Computed values

* wurtzite ZnO (P63mc), -1.2% uniaxial strain along [0001]: r2SCAN meta-GGA energy relative to the unstrained cell 0.753 meV/atom, uniaxial stress, positive in tension -1.669 GPa
* InF₃ (R3̄c, #167): PBE+D3(BJ) mean electron effective mass 0.50 electron masses
* ScGe₂GaTe₅ (P3m1, #156): rVV10 (remark: without LO-TO splitting) highest zone-center phonon frequency 216 cm⁻¹
* ordered GaTe₀.₂₅Se₀.₅S₀.₂₅ (P3m1, #156): PET-MAD-S 1.6+D3(BJ) (machine-learned potential) volume 25 Å³ per atom
* TiSiO₄ (R3̄m, #166): MACE-MPA-0 (machine-learned potential) bulk modulus 110 GPa
* ordered ZnS₀.₄Se₀.₂Te₀.₄ (I4̄m2, #119): DFT (PBE) mean electron effective mass 0.10 electron masses
* PdNiGe₂ (Pmn2₁, #31), (001)-plane biaxial strain: +0.75%: rev-vdW-DF2 density of states within about 0.2 eV of the Fermi level 0.316 states/eV per atom
* Ta₅VC₃N₃ (Imm2, #44): DFT (PBEsol) formation energy -0.8 eV per atom
* W₂MoS₉ (Cmmm, #65), external pressure of 2 GPa: r2SCAN meta-GGA longest distance from Mo to its first shell of neighbours 2.331 Å, change in volume -2.516 %
* ZnSiN₂ (R3m, #160): PBE+D3(BJ) elastic constant C13 91.69 GPa, elastic constant C33 369.6 GPa, elastic constant C44 75.04 GPa
* Hf₃Co₂Si₃ (Cmcm, #63), biaxially strained by +2% in the (001) plane, cell otherwise fixed: DFT (PBE) density of states within about 0.4 eV of the Fermi level 0.730 states/eV per atom, mean in-plane stress, positive in tension 7.538 GPa
* GeSi₂O₆ (C222, #21), (001)-plane biaxial strain: -0.5%: DFT (PBE) energy relative to the unstrained cell 0.254 meV/atom, mean in-plane stress, positive in tension -0.546 GPa
* Ag₄Bi (Ccce, #68), external pressure of 1.5 GPa: DFT (PBEsol) density of states within about 0.2 eV of the Fermi level 0.316 states/eV per atom
* Pb₂ZrSnO₆ (R3m, #160): DFT-LDA formation energy -2.3 eV per atom
* NaCl-type HfC, (110)-plane biaxial strain: +0.5%: DFT (PBEsol) density 12.86 g/cm³, mean distance to the nearest neighbour 2.305 Å, shortest distance from C to its first shell of neighbours 2.305 Å, longest distance from C to its first shell of neighbours 2.314 Å, strain normal to the (110) plane -0.266 % [experimental value: unstrained HfC (fcc, Fm-3m): density = 12.67 g/cm³]
* ordered Sn₀.₂₅Ge₀.₇₅Se₀.₇₅Te₀.₂₅ (Pm, #6), strained +5.4% in shear between [100] and [010]: GW (G0W0 from PBE) calculated band gap 0.4 eV
* Ba₂CaZr₃O₉ (Cmmm, #65): MACE-MPA-0 (machine-learned potential) formation energy -3.3 eV per atom
* MnFePtCo (Pmmm, #47), (100)-plane biaxial strain: +1%: DFT (PBEsol) lattice constant a 3.690 Å, lattice constant b 3.697 Å, lattice constant c 7.118 Å, density 12.48 g/cm³, mean distance to the nearest neighbour 2.563 Å, shortest distance from Mn to its first shell of neighbours 2.563 Å
* HfZrS4 (P-3m1): PBE+D3(BJ) lattice constant a 3.616 Å, lattice constant c 11.47 Å, density 5.087 g/cm³, mean distance to the nearest neighbour 2.546 Å, shortest distance from Zr to its first shell of neighbours 2.553 Å, longest distance from Zr to its first shell of neighbours 2.553 Å
* Lu2ScTl9 (P-3m1): RPBE density of states within about 0.4 eV of the Fermi level 0.553 states/eV per atom
* VFeO₂F₂ (Pmc2₁, #26): PBE+U formation energy -2.5 eV per atom
* Co₂FeAl (Cmcm, #63): DFT-LDA (remark: doubtful: it includes the strain energy of another functional's geometry) energy relative to the Cmmm order with 50% unlike pairs -14.30 meV/atom
* TaNb₂C₃ (I4/mmm, #139): PET-MAD-S 1.6 (machine-learned potential) (remark: without LO-TO splitting) highest zone-center phonon frequency 559 cm⁻¹
* wurtzite InP (P63mc): HSE06 hybrid DFT calculated band gap 1.5 eV [experimental value: InP (P63mc): band gap = 1.42 eV (nanostructure, 300 K, photoluminescence)]
* ordered Ge₀.₅Si₀.₅O₂ (Imm2, #44), external pressure of 2.5 GPa: HSE06@PBE calculated band gap 6.3 eV
* MoSn2 (P6222): PET-OMat-S (machine-learned potential) (remark: without LO-TO splitting) highest zone-center phonon frequency 200 cm⁻¹
* WTe2 (Pmn21), -1% uniaxial strain along [010]: PBE+D3(BJ) density of states within about 0.4 eV of the Fermi level 0.279 states/eV per atom, energy relative to the unstrained cell 1.195 meV/atom, uniaxial stress, positive in tension -1.545 GPa
* VTiSi₂ (P2₁/m, #11): DFT-LDA density of states within about 0.2 eV of the Fermi level 0.698 states/eV per atom
* Pt₂Si (I4/mmm, #139): r2SCAN meta-GGA density of states within about 0.2 eV of the Fermi level 0.238 states/eV per atom, mean Fermi velocity 11.10 10⁵ m/s
* AgBeN (P21/c): PET-MAD-S 1.6 (machine-learned potential) formation energy -0.3 eV per atom
* NbWSe₄ (P3̄m1, #164): PBE+D3(BJ) volume 20 Å³ per atom
* Ga₂AlP₂As (P3m1, #156): DFT (PBE) (remark: without LO-TO splitting) highest zone-center phonon frequency 411 cm⁻¹